* Cr3TeIBr6 (P3m1): r2SCAN+rVV10 density 4.79 g/cm³, energy above competing phases 16 meV/atom, cohesive energy 3.11 eV/atom
* NaAlS₂ (Pna2₁): HSE06 energy of formation -1.35 eV/atom
* Be₂SeS (I-42d): HSEsol calculated least direct gap 3.52 eV, density 3.49 g/cm³, energy above competing phases 9 meV/atom
* Li₂NbAs₂ (P-3m1): r2SCAN (remark: the magnetic order is undecided) largest atomic moment 0.48 μB, magnetisation 0.08 T, size of the spin polarisation at Fermi level 0.0 %, lead of parallel spins over the best other order -0.1 meV per magnetic atom
* Li₇CuFe₂O₁₀ (C2/m): r2SCAN+U (remark: the magnetic order is undecided) net moment 0.10 μB/atom
* MnRhIr₂ (P4/mmm): PBE density 16.36 g/cm³, energy above competing phases 8 meV/atom, cohesive energy 6.24 eV/atom, states at Fermi level 0.88 per eV per atom
* Nb₂W₇S (P4/nmm): r2SCAN+rVV10 density 15.49 g/cm³, energy above competing phases 49 meV/atom, cohesive energy 7.75 eV/atom, states at Fermi level 0.45 per eV per atom
* KPb₂AcO₆ (Pmn2₁): r2SCAN mass that the first step gives off as O2 1.0 %
* ferric fluoride (FeF₃) (Pm-3m): r2SCAN net moment 0.00 μB/atom
* zinc blende cadmium(II) telluride: r2SCAN electronic permittivity by r2SCAN 7.49; vs observed: electronic permittivity 7.2 (optical dielectric constant)
* Li₂GaAlSe₄ (I-4): HSE06 energy of formation -1.14 eV/atom
* barium ferrate(VI) (BaFeO₄) (Pnma): r2SCAN net moment 0.00 μB/atom
* Rb2BaPa2O7 (I4/mmm): r2SCAN volume 18.7 Å³/atom
* bismuth tellurium bromide (BiTeBr) (P3m1): HSE06 calculated least direct gap 1.73 eV; vs observed: smallest direct gap 0.59 eV (absorption edge)
* PtSc₂MoO₆ (Cmmm): r2SCAN volume 11.7 Å³/atom
* cinnabar-type mercury(II) selenide (P3₁21): r2SCAN volume 27.9 Å³/atom; vs observed: HgSe (F-43m): volume 27.98 Å³/atom (diffraction)